Calculated properties

Crystal & Symmetry & System & Theory & Remark & Result & lab value \\
\hline
As3 P1 Te4 Th4 & #121 & - & r2SCAN+SOC & - & density of states within about 0.4 eV of the Fermi level 0.245 states/eV per atom & - \\
F6 K2 Ti1 & #164 & (10-10) slab, 14.8 Å film & PBEsol & - & electron affinity 2.49 eV & - \\
Co3 O6 Pd2 Pt1 & #12 & (100) slab, 4.9 Å film & r2SCAN & - & density of states within about 0.2 eV of the Fermi level 0.946 states/eV per atom & - \\
alpha-GeSe & Pnma & sheet, 2 layers & r2SCAN & - & ionization potential 4.70 eV & GeSe (orthorhombic (GeS-type, Pnma)): ionisation energy = 5.47 eV (photoemission) \\
ZnAl & R-3m & neutral Al vacancy, 50-atom cell & LDA & doubtful: the k-mesh, or the interpolation on it, may be too coarse & density of states within about 0.4 eV of the Fermi level 0.327 states/eV per atom & - \\
Al1 As3 Ga2 & #156 & - & PBE & - & volume 23.8 Å³ per atom & - \\
Nb1 Si8 Ti2 V1 & #21 & - & PBEsol & - & formation energy -0.63 eV per atom & - \\
Pb4TeS2Se & Pmmm & - & PBEsol & - & volume 28.5 Å³ per atom & - \\
ordered Mg0.5Zn0.5O & - & (11-20)-oriented film, about 8 Å thick ({110} on the underlying cubic axes) & PBE & - & theoretical smallest direct gap 0.956 eV & - \\
zabuyelite (Li2CO3) & C2/c & (001) surface, 5.8 Å film & PBE & - & electron affinity 1.02 eV & - \\
Ge2 Sn1 & #156 & aluminum substitutional on germanium (next to 4 Sn), 1 in 16 & r2SCAN+rVV10 & - & density of states within about 0.4 eV of the Fermi level 0.126 states/eV per atom & - \\
TiSi & Cmmm & - & PBE & - & density of states within about 0.4 eV of the Fermi level 0.627 states/eV per atom & - \\
Ga2 Nb1 Ti1 & #47 & (110) slab, 6.8 Å film & PW91 & - & density of states within about 0.2 eV of the Fermi level 0.893 states/eV per atom & - \\
Al2 N4 Zn3 & #15 & - & PBE+D3 & - & theoretical band gap 1.34 eV & - \\
As1 Sb1 Sc2 Se4 Te2 & #6 & - & PBE & doubtful: it includes the strain energy of another functional's geometry & energy of mixing from ScSbSe2Te and ScAsSe2Te in the R3m structure 0.563 meV/atom & - \\
ordered PbS0.25Se0.25Te0.5 & #12 & - & PET-OMAD-S (machine-learned potential) & - & lowest optical phonon at the zone centre (negative if imaginary) 41.14 cm⁻¹ & - \\
In4AlGa3P4As4 & P1 & - & PBEsol & - & density 4.847 g/cm³; mean distance to the nearest neighbour 2.444 Å; lattice constant a 7.074 Å; lattice constant b 7.075 Å; lattice constant c 8.139 Å; mean distance from Ga to its 4 nearest neighbours 2.429 Å & - \\
N3 Ta2 Zr1 & #189 & - & PET-OMAD-S (machine-learned potential) & - & formation energy -1.44 eV per atom & - \\
ordered Ga0.5Al0.5Sb & #115 & (100) slab, 19.6 Å film & PBEsol & - & electron affinity 4.12 eV & - \\
Si & #63 & neutral vacancy (site 2 of 2), under +1% of biaxial strain in the (11-20) plane, 32-atom cell, from the pure elements & modified Tersoff (force field) & - & formation energy 2.82 eV & - \\
cubic BAs & F-43m & (110) surface, 20.4 Å film & PBE & - & surface energy 1.46 J/m² & - \\
InTe-I & - & (101) slab, 8.3 Å film & PBE & - & surface energy 0.30 J/m² & - \\
Ga2PAs & P3m1 & (11-20) surface, 7.8 Å film & PBEsol & - & ionization potential 5.36 eV & - \\
Hf1 N6 W3 Zr2 & #143 & - & PET-MAD-S 1.6 (machine-learned potential) & - & volume 11.7 Å³ per atom & - \\